Simulation summary

compound, space group, system, experiment, theory, remark, result
Cs₂SiP₂, Ibam, -, -, ensemble Monte Carlo (on r2SCAN's valleys corrected by HSE06), "with couplings borrowed from higher states, still rising where the simulation ends", peak electron drift velocity 0.60 10⁷ cm/s
GdNiGa3, I4mm, -, -, r2SCAN, -, modulus of rigidity (G) 47 GPa; Young's modulus 122 GPa
Zr₃ZnN, Cmcm, -, -, r2SCAN, -, "unscreened plasma frequency ωp from the r²SCAN functional 3.29 eV; line resistivity at 8 nm linewidth and 300 K (square cross-section, r2SCAN) 35.7 μΩ-cm; phonon-limited resistivity at 77 K from the Ziman formula (r2SCAN) 8.34 μΩ-cm; electron transport lifetime τtr at 300 K (Drude model, r2SCAN) 7.9 fs; r2SCAN relative temperature coefficient of the electron-phonon resistivity, d(ln ρ)/dT, at 300 K 0.374 % per K; resistivity ratio of the least conductive to the most conductive direction at the r2SCAN level 5.75"
Y₃IrO₆, R3̄, -, -, r2SCAN, -, ΔEf -3.0 eV/atom
BaCdSbF, P4/nmm, -, -, r2SCAN+rVV10, -, density ρ 6.36 g/cm3; energy above the convex hull of competing phases -37 meV/atom; atomisation energy per atom 3.86 eV/atom
Zn₂Ge₃O₈, P4₃32, -, -, HSE06, -, calculated Eg^dir 4.63 eV
Na₄Cu₃FeO₈, R3̄m, -, -, r2SCAN+U, without LO-TO splitting, highest phonon wavenumber at q = 0 (without LO–TO splitting) 568 1/cm
Cu2MgSiTe4, I-42m, -, -, HSEsol, without LO-TO splitting, highest phonon wavenumber at q = 0 (without LO–TO splitting) 377 1/cm
HoNiO₃, Pnma, -, volume 10.60 Å³/atom (diffraction), r2SCAN, -, average volume per atom 10 Å³ per atom
Sn₄As₃, R3̄m, (101̄7) face, -, r2SCAN+rVV10, -, E_surf 0.6 J/m^2
Ga8O5(BO4)(BO3)3, Cm, -, -, r2SCAN, -, "lattice thermal conductivity along the a axis at 300 K from the Boltzmann transport equation with r2SCAN 4.74 W/mK; BTE-calculated b-direction phonon thermal conductivity κph at 300 K in r2SCAN 7.26 W/mK; phonon thermal conductivity along the c axis at 300 K from r2SCAN Boltzmann transport calculations 4.38 W/mK; Λ at κ_cum/κL = 0.5 (r2SCAN phonon BTE, 300 K) 52.5 nm; κL (avg., isotopically pure, 300 K, r2SCAN-BTE) 5.36 W/mK; 4-phonon to total scattering rate ratio for heat-carrying modes (phonon BTE, r2SCAN, 300 K) 7.2 %"
Mg2HgZn2Se5, Cmc21, -, -, r2SCAN+rVV10, -, average volume per atom 25 Å³ per atom
Ga2BP3O12, P63/m, -, -, "HSE06, on the structure from r2SCANh, of the electrons alone, at long wavelengths", -, index of refraction calculated with HSE06 1.641; birefringence Δn calculated with HSE06 0.023
Cd₂Mn₃O₈, C2/m, "temperature: 300, mass of: Cd, mass: 300.0", -, "Boltzmann equation in r2SCAN+U, with Cd's mass set to 300", without scattering by spins, "r2SCAN+U phonon thermal conductivity in the b direction at 300 K from the Boltzmann transport equation with one element's atomic mass changed 7.91 W/mK; κL along c at 300 K (r2SCAN+U BTE, modified mass for one element) 9.96 W/mK"
chalcopyrite MgGeP₂, -, carriers: holes, -, "a model fitted to full electron-phonon transport (PBEsol, on bands fitted to HSE06's, with spin-orbit coupling)", -, "highest direction-averaged hole power factor (PF), modeled by a fit to full matrix elements 11 μW/(cm K²)"
NaAuO2, Cmcm, -, -, r2SCAN+rVV10, -, average volume per atom 14 Å³ per atom
SrPdIn2, Cmcm, -, -, optB86b-vdW, -, average volume per atom 24 Å³ per atom
Sr₂AuSb, Fm3̄m, -, -, "AMSET without the carriers' screening of phonons (r2SCAN's bands fitted to HSE06's, with spin-orbit coupling)", -, "AMSET-predicted Seebeck coefficient α at nh = 10¹⁹ cm⁻³ and T = 600 K 351 uV/K; polar optical phonon scattering rate of holes in the pure crystal at 600 K 48.4 per ps; relative contribution of polar optical phonons to hole scattering in the pure crystal at 600 K 90 %; hole conductivity σp from AMSET (10¹⁹ holes/cm³, 600 K) 243 S/cm"
LaCuO3, R-3c, -, -, r2SCAN+rVV10, -, modulus of rigidity (G) 68 GPa; Young's modulus 181 GPa
HfSnO3, R-3, -, -, HSE06+D3, -, calculated bandgap 2.9 eV
Zr₂CoAl₈, P4/mmm, -, -, r2SCAN, -, density ρ 4.22 g/cm3; energy above the convex hull of competing phases 3 meV/atom; atomisation energy per atom 4.58 eV/atom; N(EF) 0.27 per eV per atom
KBa₂Nb₃O₉, P3̄m1, "wavelength: 1000, thickness: 10", -, "r2SCAN, for the best-conducting or the mean polarisation", -, lowest plasmon excitation energy (polarization-averaged or polarized along the best-conducting direction) 1.94 eV
Li₂MgSiS₄, Pmn2₁, -, -, "AMSET without the carriers' screening of phonons (r2SCAN's bands fitted to HSE06's, with spin-orbit coupling)", -, "relative contribution of polar optical phonons to hole scattering in the pure crystal at 600 K 78 %; p-type power factor anisotropy at 600 K (AMSET, best-axis peak over worst-axis value at the same doping) 14.3; maximum p-type power factor along the best axis at 600 K from AMSET 5.9 μW/(cm K²); hole conductivity σp from AMSET (10¹⁹ holes/cm³, 600 K) 2 S/cm; hole drift mobility μ computed using AMSET at a carrier density of 10¹⁹ cm⁻³ and 600 K 1 cm²/Vs"
Ba₃Sn₅, Cmcm, (111) face, -, r2SCAN, -, vacuum work function 2.4 eV